We ran PBEsol on Mn5Fe in Cmmm (remark: doubtful; without LO-TO splitting) and found that its highest optical phonon frequency at Γ is 301 1/cm.
When MgNb2O6 (magnesium niobate) in C2/m is calculated with r2SCAN, the theoretical E_g^dir is 4.406 eV. When MgNb2O6 (Pbcn) is measured, the optical gap is 4.2 eV (single crystal, 15 K, optical absorption edge).
We ran MS-B86bl on AlZnAsS in R3m (-3.6% biaxial strain in the (0001) plane, other dimensions held) and found that its total energy per atom referenced to zero strain is 33.21 meV atom⁻¹ and its mean in-plane normal stress in the tension-positive convention is -7.376 GPa.
When InAl4Sb5 in I-4 is calculated with HSE06, the a is 9.863 Å, the lattice parameter c is 6.242 Å, the density is 4.548 g/cc and the average distance from each atom to its closest neighbor is 2.686 Å.
We ran PET-OMat-S (machine-learned potential) on TaPt2Ag in I4/mmm (on the lattice of HfPt2Ag) (remark: without LO-TO splitting) and found that its highest optical phonon frequency at Γ is 173 1/cm.
We ran r2SCAN on AgBO2 (silver metaborate) in I-42d and found that its enthalpy of formation is -1.6 eV atom⁻¹.
We ran HSE06 on rock-salt lead(II) selenide in Fm-3m and found that its theoretical E_g^dir is 0.780 eV. As measured, it has a smallest direct gap of 0.29 eV (rocksalt, 300 K).
When hexagonal tantalum disilicide is calculated with WC, the V/N is 14 Å³/atom. In experiments on it, the volume is 14.47 Å³/atom (diffraction).